Simulation summary

CuAuNiSn2 [P3m1]
functional: r²SCAN
V/N: 17.6 Å3/atom

Mn2NiMoO6 [R3], at 8 GPa
functional: r²SCAN
remark: doubtful
net magnetization: 0.80 μB/atom

CrV<sub>2</sub>Ti [Fm-3m]
functional: r²SCAN
density: 6.233 g/cm³
average distance from each atom to its closest neighbor: 2.594 Å
lattice parameter along the a axis: 5.991 Å
mean distance d<sub>avg</sub> of the 8 nearest atoms from the Cr site: 2.594 Å

Ni<sub>7</sub>Co [P-6m2]
functional: LDA
V/N: 10.1 Å3/atom

Fe<sub>9</sub>CrV<sub>2</sub> [P4/mmm]
functional: GGA-PBEsol
remark: doubtful: it relaxed to a cell whose proportions differ from the given one's by over 8%
C<sub>13</sub>: 191.3 GPa
C<sub>33</sub>: 337.9 GPa
C<sub>44</sub>: 177.4 GPa
maximum atom-resolved spin moment: 1.168 μ_B
Poisson's ratio (Voigt–Reuss–Hill average): 0.280
longitudinal sound velocity v<sub>l</sub> (polycrystalline): 6.949 km s⁻¹

InCu<sub>2</sub>AgNi<sub>2</sub> [P3m1]
functional: SevenNet-0 (machine-learned potential)
remark: without LO-TO splitting
maximum zone-center phonon frequency (no LO-TO splitting): 206 cm⁻¹

NbS2 [P-6m2]
functional: r²SCAN+D3(BJ)
density: 4.165 g/cm³
average distance from each atom to its closest neighbor: 2.470 Å
lattice parameter along the a axis: 3.330 Å
c-axis lattice parameter: 6.519 Å
mean distance d<sub>avg</sub> of the 6 nearest atoms from the Nb site: 2.470 Å
experiment: NbS2 (P-6m2): a = 3.29 Å (film, 1 layer, 30 K, LEED); NbS2 (R3m): density 4.54 g/cm³

HgEu<sub>2</sub>SeTe<sub>2</sub> [I4/mmm]
functional: SevenNet-l3i5 (machine-learned potential)
V/N: 33.0 Å3/atom

CoLa<sub>2</sub>CaSrTe<sub>2</sub>O<sub>12</sub> [R3]
functional: HSE
V/N: 12.9 Å3/atom

CsCl-type RuHf, uniaxial [111] strain of +1.5%
functional: GGA-PBEsol
density of states within about 0.2 eV of the Fermi energy: 0.232 states/eV per atom
mean Fermi velocity ⟨v<sub>F</sub>⟩: 7.099 10⁵ m/s
ΔE vs. the undeformed cell: 2.474 meV atom⁻¹
σ (uniaxial, tension positive): 3.227 GPa

Ir<sub>4</sub>TiGe<sub>3</sub> [I4/mmm]
functional: PET-OMat-S (machine-learned potential)
V/N: 15.0 Å3/atom

LaCu2Ga2 [P4/nmm]
functional: HSE12
calculated band gap: 0.00 eV

MgSb<sub>4</sub>O<sub>8</sub> [P-1]
functional: HSE06+BSE
reflectivity at 589 nm: 21.09 %
n at 589 nm: 2.699

MoV<sub>4</sub>Ti [F-43m]
functional: PBEsol+DMFT
largest persistent d-electron local moment in the paramagnet: 0.210 μ_B
max. instantaneous d moment: 1.887 μ_B
mass enhancement factor: 1.210

Pt<sub>2</sub>NbSSe<sub>5</sub> [P3m1]
functional: rev-vdW-DF2
density of states within about 0.2 eV of the Fermi energy: 0.326 states/eV per atom

GaCrVC [P-3m1]
functional: r²SCAN
V/N: 11.4 Å3/atom